Computed values

Within PBEsol, Be2LiKSb2 (space group P-3m1, trigonal) is found to have a lowest optical phonon at the zone centre (negative if imaginary) of 46.50 cm⁻¹, a mean lattice thermal conductivity at 300 K of 3.252 W/(m K), a lattice thermal conductivity across the c axis at 300 K of 4.227 W/(m K), a lattice thermal conductivity along the c axis at 300 K of 1.302 W/(m K) and a mean lattice thermal conductivity at 300 K with a single isotope of each element of 3.273 W/(m K). GaAgZr4 (space group I422, tetragonal) (uniaxial strain ε = -1.6% along [100]) was studied in PBEsol, where its density of states within about 0.2 eV of the Fermi level equals 1.111 states/eV per atom, its energy relative to the unstrained cell equals 1.631 meV/atom and its uniaxial stress, positive in tension equals -1.460 GPa. Within PBEsol, AlNi2Zr (space group P63/mmc, hexagonal) is found to have a volume of 14.3 Å³ per atom. Sn4RhIr (space group P4/mmm, tetragonal) was studied in PET-OMat-S (machine-learned potential), where its lowest optical phonon at the zone centre (negative if imaginary) equals 79.05 cm⁻¹. Al2SrC2 (space group P-3m1, trigonal) ((0001)-plane biaxial strain: +2.4%) was studied in r²SCAN, where its energy relative to the unstrained cell equals 14.36 meV/atom and its mean in-plane stress, positive in tension equals 6.490 GPa. Within HLE17, Fr6O2IBr (space group P-6m2, hexagonal) is found to have a mean electron effective mass of 0.35 electron masses. Within HSE06+D3(BJ), 1T-TiTe2 (space group P-3m1, trigonal) (remark: without LO-TO splitting) is found to have a highest zone-center phonon frequency of 315 cm⁻¹. Within DD-r2SCANH, Ga3P2Sb (space group Imm2, orthorhombic) is found to have a calculated smallest direct gap of 1.506 eV. In experiments on Ga3P2Sb (alloy, F-43m), the band gap is 1.7 eV (film, spectroscopic ellipsometry). W2AlRh (space group Pmm2) was studied in HSE12, where its calculated band gap equals 0.00 eV. Within r²SCAN, Ga2SrO4 (space group C2, monoclinic) is found to have a formation energy of -2.44 eV per atom. Zn4MoTi (space group F-43m, cubic) was studied in rMS-RPBEl, where its volume equals 14.1 Å³ per atom. Al3Pd2Ag2 (space group Imm2, orthorhombic) was studied in PET-OMAD-S (machine-learned potential), where its bulk modulus equals 124 GPa. Within PBEsol+SOC, FeSr2O2Cl2 (space group I4/mmm, tetragonal) is found to have a density of states within about 0.2 eV of the Fermi level of 0.272 states/eV per atom, a largest spin moment on one atom of 3.149 μB and a largest orbital moment on one atom, in size of 0.049 μB. Within BLYP, Co4Rh (space group I4/m, tetragonal) is found to have a volume of 12.3 Å³ per atom. Within PBEsol, RbBiIn2Cl6 (space group R3) is found to have a mean electron effective mass of 1.85 electron masses. Tl2ZnSiP4 (space group I-42m, tetragonal) was studied in MACE-MPA-0+D3(BJ) (machine-learned potential), where its formation energy equals 0.00 eV per atom. Within HISS, GaZnHfMg (space group Pmmm, orthorhombic) (at the lattice parameters of MgTiZnGa) (remark: without LO-TO splitting) is found to have a highest zone-center phonon frequency of 342 cm⁻¹. Within r2SCAN+rVV10, Al2CuAgTe4 (space group I-42m, tetragonal) is found to have a formation energy of -0.38 eV per atom. Within HSE06, Ga2CuAgSe4 (space group I-4, tetragonal) (pressurized to 4 GPa) is found to have a calculated band gap of 1.52 eV. PtAgWV (space group Pmmm, orthorhombic) was studied in HSE12s, where its lowest optical phonon at the zone centre (negative if imaginary) equals 57.96 cm⁻¹. Within PBEsol+D3(BJ), CuSiSO2 (space group Pmc21) (remark: doubtful: it includes the strain energy of another functional's geometry) is found to have a formation energy of -1.32 eV per atom. Within MACE-MPA-0+D3(BJ) (machine-learned potential), YOBr (space group R-3m, rhombohedral) is found to have a volume of 20.7 Å³ per atom. Within rigid-ion Morse (force field), NiAs-type BaO (space group P63/mmc) is found to have a volume of 20.9 Å³ per atom. Within AM05, CsCuClBr (space group Cmcm) is found to have a formation energy of -1.10 eV per atom. Al2GaSb3 (space group C222, orthorhombic) was studied in LDA, where its calculated smallest direct gap equals 0.772 eV. MoV2Si2 (space group P4/mbm, tetragonal) was studied in r²SCAN, where its formation energy equals -0.46 eV per atom. Within r2SCANh+SOC, CsICl2 (space group P63/mmc, hexagonal) is found to have a calculated band gap of 3.21 eV. Ag2TiSb (space group P4/mmm, tetragonal) was studied in r2SCAN+SOC, where its volume equals 18.6 Å³ per atom. Within HSE06, GeNi3Si2 (space group P4mm, tetragonal) (at the lattice parameters of PtNi3Si2) is found to have a calculated band gap of 0.00 eV. hexagonal ZnTe (space group P63mc, hexagonal) ((10-10)-plane biaxial strain: -1.2%) was studied in PET-MAD-S 1.6 (machine-learned potential), where its volume equals 28.1 Å³ per atom. In the lab, unstrained ZnTe (P63mc) shows a volume of 27.59 Å³/atom (diffraction). Hg3As2I2 (space group C2/m, monoclinic) (pressurized to 2 GPa) was studied in LDA (remark: without LO-TO splitting), where its highest zone-center phonon frequency equals 225 cm⁻¹. Within GFN1-xTB (tight binding), SnSi5 (space group C2/m, monoclinic) is found to have a volume of 23.4 Å³ per atom.